First-principles data

Task: estimate the hybrid DFT (HSE06) result for Pd incorporated on the Al sublattice (PdAl) in YAP (YAlO$_3$) (on 1 of 8 sublattice sites).
Answer: calculated largest gap near E$_F$ 2.864 eV, calculated electronic gap between occupied and empty levels 2.458 eV, cell spin magnetic moment 1 Bohr magnetons and largest single-site spin moment (m$_{max}$) 0.614 Bohr magnetons

Task: estimate the hybrid DFT (HSE06) result for a neutral Mn-on-Cr antisite in a sheet of MnCr2O8 (33-atom cell) (remark: doubtful: differences from other cells or methods may come from unequal k-meshes, smearings or other settings).
Answer: calculated largest gap near E$_F$ 1.568 eV and calculated electronic gap between occupied and empty levels 1.568 eV

Q: What does hybrid DFT (HSE06) give for rhombohedral Cd$_5$ZnS$_3$Se$_3$ [R3, rhombohedral]?
A: The calculated largest gap near E$_F$ is 1.762 eV and the calculated electronic gap between occupied and empty levels is 1.762 eV.

Task: estimate the DD-PBE0 result for triclinic In$_2$Al$_8$As$_5$Sb$_5$ [P1, triclinic].
Answer: calculated largest gap near E$_F$ 0.844 eV and calculated electronic gap between occupied and empty levels 0.844 eV

Task: estimate the optB88-vdW result for Pt incorporated on the Ge sublattice (PtGe) in ilmenite-type ZnGeO$_3$ [R$\bar{3}$, rhombohedral] (on 1 of 8 sublattice sites).
Answer: calculated largest gap near E$_F$ 1.940 eV and calculated electronic gap between occupied and empty levels 1.940 eV

Q: What does hybrid DFT (HSE06) give for rhombohedral Zr$_6$CI$_{12}$ [R$\bar{3}$, rhombohedral]?
A: The calculated largest gap near E$_F$ is 1.202 eV and the calculated electronic gap between occupied and empty levels is 0.667 eV.

Q: What does SCAN+rVV10 give for Hg incorporated on the Ag sublattice (HgAg) (5-fold site) in triclinic Ag$_2$Mo$_2$O$_7$ (on 1 of 8 sublattice sites) (remark: doubtful)?
A: The calculated largest gap near E$_F$ is 0.513 eV.
Experiment gives undoped Ag2Mo2O7 (P-1) a band gap of 2.63 eV (diffuse reflectance).

Task: estimate the r2SCAN+D3(BJ) result for YAgS2 [C2/m].
Answer: calculated largest gap near E$_F$ 2.095 eV and calculated electronic gap between occupied and empty levels 2.095 eV

Q: What does r2SCAN+D3(BJ) give for rhombohedral cadmium mercury zinc telluride (Cd$_2$HgZnTe$_4$) [R3m, rhombohedral]?
A: The calculated largest gap near E$_F$ is 0.697 eV and the calculated electronic gap between occupied and empty levels is 0.697 eV.

Q: What does HISS give for a neutral As monovacancy (VAs) (site 4 of 4) in a sheet of GeAs$_2$ (periodic cell with 48 atoms)?
A: The calculated largest gap near E$_F$ is 1.057 eV, the calculated electronic gap between occupied and empty levels is 1.057 eV, the cell spin magnetic moment is 1 Bohr magnetons and the largest single-site spin moment (m$_{max}$) is 0.250 Bohr magnetons.

Q: What does mBEEF give for monoclinic magnesium cadmium mercury telluride (MgCd$_4$HgTe$_6$) [Cm, monoclinic]?
A: The calculated largest gap near E$_F$ is 0.931 eV and the calculated electronic gap between occupied and empty levels is 0.931 eV.

Task: estimate the GW (G0W0 from r2SCAN) result for a neutral Ta monovacancy (VTa) (site 1 of 2) in monoclinic lanthanum aluminum tantalum oxide (LaAlTa$_2$O$_8$) [Cm, monoclinic] (periodic cell with 24 atoms).
Answer: calculated largest gap near E$_F$ 2.906 eV and calculated electronic gap between occupied and empty levels 2.041 eV

Task: estimate the hybrid DFT (HSE06) result for a neutral Cu interstitial defect (Cu$_\text{i}$) in monoclinic beryllium phosphide (BeP$_2$) [P2$_1$/c, monoclinic] (periodic cell with 24 atoms).
Answer: calculated largest gap near E$_F$ 1.504 eV and calculated electronic gap between occupied and empty levels 0.000 eV

Task: estimate the DFT (r2SCAN) result for a neutral H interstitial defect (H$_\text{i}$) in tetragonal LaAgOSe [P4/nmm, tetragonal] (periodic cell with 32 atoms).
Answer: calculated largest gap near E$_F$ 1.671 eV and calculated electronic gap between occupied and empty levels 0.000 eV

Q: What does r2SCANh give for indium arsenide (InAs)?
A: The calculated largest gap near E$_F$ is 0.627 eV and the calculated electronic gap between occupied and empty levels is 0.627 eV.
As measured, it has a band gap of 0.42 eV (zinc blende).

Task: estimate the r2SCAN+rVV10 result for Br incorporated on the Cl sublattice (BrCl) (site 4 of 4) in rhombohedral lithium copper chloride (Li$_3$CuCl$_4$) [R3m, rhombohedral] (on 1 of 16 sublattice sites).
Answer: calculated largest gap near E$_F$ 2.207 eV and calculated electronic gap between occupied and empty levels 2.207 eV

Task: estimate the GW (G0W0 from r2SCAN) result for Cd incorporated on the Li sublattice (CdLi) in monoclinic rubidium lithium molybdenum oxide (RbLiMoO$_4$) [Cc, monoclinic] (on 1 of 4 sublattice sites).
Answer: calculated largest gap near E$_F$ 3.407 eV and calculated electronic gap between occupied and empty levels 1.981 eV

Q: What does vdW-DF3-opt1 give for C substituting for Si in HfSiO4 [I41/amd] (1 in 6)?
A: The calculated largest gap near E$_F$ is 4.961 eV and the calculated electronic gap between occupied and empty levels is 4.961 eV.
Experiment gives undoped HfSiO4 (amorphous) a band gap of 6.0 eV.

Task: estimate the hybrid DFT (HSE06) result for Cu incorporated on the Ag sublattice (CuAg) in rhombohedral Mg$_2$AgO$_6$I [R3, rhombohedral] (on 1 of 4 sublattice sites).
Answer: calculated largest gap near E$_F$ 2.167 eV and calculated electronic gap between occupied and empty levels 1.299 eV

Task: estimate the HSEsol result for In4Al2P5As [Pmm2].
Answer: calculated largest gap near E$_F$ 1.565 eV and calculated electronic gap between occupied and empty levels 1.565 eV

Task: estimate the HISS result for orthorhombic Cd$_3$S$_2$Se [Immm, orthorhombic].
Answer: calculated largest gap near E$_F$ 1.088 eV and calculated electronic gap between occupied and empty levels 1.088 eV

Q: What does DFT (PBEsol) give for Hg incorporated on the Na sublattice (HgNa) (site 1 of 2) in rhombohedral sodium lithium iridium chloride (Na$_2$LiIrCl$_6$) [R3, rhombohedral] (on 1 of 8 sublattice sites)?
A: The calculated largest gap near E$_F$ is 1.386 eV and the calculated electronic gap between occupied and empty levels is 0.098 eV.

Task: estimate the HISS result for monoclinic yttrium scandium aluminum nitride (YSc$_5$AlN$_7$) [Cm, monoclinic].
Answer: calculated largest gap near E$_F$ 1.753 eV and calculated electronic gap between occupied and empty levels 1.753 eV

Task: estimate the hybrid DFT (HSE06) result for monoclinic Cd$_4$Zn$_2$Se$_5$Te [Cm, monoclinic].
Answer: calculated largest gap near E$_F$ 1.562 eV and calculated electronic gap between occupied and empty levels 1.562 eV